DFT results

crystal & symmetry & case & functional & remark & result & observed \\
\hline
LaPt$_{3}$Cu$_{2}$ & P6/mmm & - & HSE06 & - & calculated band gap 0.00 eV & - \\
NbPt$_{4}$ & I4/m & - & r²SCAN & - & lowest optical phonon at the zone centre (negative if imaginary) 97.21 cm⁻¹ & - \\
KCdSbCl$_{6}$ & P312 & biaxially strained by -2% in the (0001) plane & SevenNet-0+D3(BJ) (machine-learned potential) & - & lowest optical phonon at the zone centre (negative if imaginary) 10.97 cm⁻¹ & - \\
TiWAl & Cmcm & - & PET-OMat-S (machine-learned potential) & - & formation energy -0.15 eV/atom & - \\
Ca$_{2}$SF$_{2}$ & P$\bar{3}$m1 & sheared by +4.5% between the [0001] and [1$\bar{1}$00] axes & vdW-DF2 & - & lowest optical phonon at the zone centre (negative if imaginary) 140.5 cm⁻¹ & - \\
C40 TaSi$_{2}$ & P6$_{2}$22 & at a pressure of 10 GPa & HSE06 & - & volume 13.7 Å³/atom & TaSi2 (P6422) at ambient pressure: volume = 14.47 Å³/atom (diffraction) \\
Na$_{2}$TeCl$_{4}$I$_{2}$ & I4/m & - & HSE06 & doubtful & electron effective mass 0.18 m_e & - \\
BaCaIn2Al2Te8 & P422 & -3% biaxial strain in the (001) plane, other dimensions held & r²SCAN & - & calculated band gap 0.97 eV & - \\
PdSeO$_{4}$ & C2/c & fixed PdSO$_{4}$ cell & optB86b-vdW & - & calculated smallest direct gap 1.562 eV & - \\
BaO$_{2}$ & Cmcm & -3.6% strain applied along the [010] axis & PBEsol & - & volume 19.6 Å³/atom & unstrained BaO2 (I4/mmm): volume = 16.33 Å³/atom (diffraction) \\
GaAl$_{3}$PSb$_{3}$ & Cm & - & PET-OMat-S (machine-learned potential) & - & lowest optical phonon at the zone centre (negative if imaginary) 46.86 cm⁻¹ & - \\
ScMoN$_{3}$ & Ama2 & biaxially strained by +3% in the (100) plane & HSE06 & - & calculated smallest direct gap 2.292 eV; energy relative to the unstrained cell 13.46 meV/atom; mean in-plane stress, positive in tension 4.979 GPa & - \\
BiAsSe3 & R3m & at 2 GPa & BLYP+D3(BJ) & - & volume 24.7 Å³/atom & - \\
rutile VO$_{2}$ & - & +2% strain applied along the [110] axis & PET-OMat-S (machine-learned potential) & - & volume 10.4 Å³/atom & unstrained VO2 (P42/mnm): volume = 9.77 Å³/atom (diffraction) \\
Sn$_{2}$SeS$_{3}$ & C2 & - & PBEsol & - & mean electronic relative permittivity 6.448; long-wavelength refractive index (mean over directions) 2.539 & - \\
TiTaMoIr & F$\bar{4}$3m & - & LDA & - & density of states within about 0.2 eV of the Fermi level 0.333 states/eV per atom; mean Fermi velocity 4.522 10⁵ m/s & - \\
La3YSc2Se3S3 & Cm & on the lattice of La3YLu2Se3S3 & PET-OMAD-S (machine-learned potential) & - & lowest optical phonon at the zone centre (negative if imaginary) 75.10 cm⁻¹ & - \\
CdPb$_{3}$Te$_{4}$ & Pmm2 & - & HSE06 & - & calculated smallest direct gap 1.085 eV; hole mass (harmonic mean over directions) 0.117 m_e; shear modulus (Hill average) 19.14 GPa; Young's modulus (Hill average) 47.66 GPa; Poisson's ratio (Hill average) 0.245; longitudinal speed of sound in a polycrystal 2.720 km/s & - \\
CuGa$_{3}$As$_{2}$Se$_{2}$ & P$\bar{4}$m2 & fixed CuAl$_{3}$As$_{2}$Se$_{2}$ cell & r²SCAN & - & mean distance to the nearest neighbour 2.424 Å; mean distance from the Ga site to its 4 nearest neighbours 2.446 Å & - \\
YSc$_{2}$GaN$_{4}$ & Pmm2 & fixed YIn$_{2}$GaN$_{4}$ cell & HSE06 & - & calculated smallest direct gap 3.716 eV & - \\
RuNiGe$_{2}$ & Fm$\bar{3}$m & - & PBEsol & - & formation energy -0.08 eV/atom & - \\
SnPtS$_{2}$Se$_{2}$ & C2/m & - & HISS+SOC & - & calculated smallest direct gap 1.986 eV & - \\
Cs$_{6}$OTe$_{2}$ & P$\bar{3}$m1 & - & r²SCAN+D4 & - & electron effective mass 0.39 m_e & - \\
H$_{2}$MgO$_{2}$ & Cm & - & optB86b-vdW & - & calculated band gap 4.51 eV & - \\
Al$_{2}$In & Pmmn & fixed Mg$_{2}$In cell & HSE06 & - & calculated band gap 0.00 eV & - \\
Ba$_{3}$SrCl$_{8}$ & Pm$\bar{3}$m & - & PBEsol & - & bulk modulus 35 GPa & - \\
15R-ZnS & - & biaxially strained by +1.6% in the (0001) plane & PBEsol & without LO-TO splitting & highest zone-center phonon 332 cm-1 & unstrained ZnS (F-43m): highest zone-centre phonon = 277 cm⁻¹ (Raman scattering at room temperature) \\
ScCuOTe & P4/nmm & - & PBEsol & - & elastic constant C13 53.59 GPa; elastic constant C33 137.4 GPa; elastic constant C44 25.70 GPa; Poisson's ratio (Hill average) 0.311; longitudinal speed of sound in a polycrystal 4.735 km/s; transverse speed of sound in a polycrystal 2.481 km/s & - \\
Ru$_{2}$Cu & P$\bar{6}$m2 & fixed Ru$_{2}$Rh cell & PBEsol & without LO-TO splitting & highest zone-center phonon 273 cm-1 & - \\
GaAl$_{5}$SbAs$_{5}$ & P3m1 & biaxially strained by -4.5% in the (0001) plane & PBEsol & - & volume 22.2 Å³/atom & - \\
VSe$_{2}$ & P6$_{3}$/mmc & fixed VS$_{2}$ cell & r²SCAN+D3(BJ)+SOC & - & calculated band gap 0.00 eV & - \\
RhCu$_{2}$ & Fd$\bar{3}$m & - & PBEsol & - & volume 12.1 Å³/atom & - \\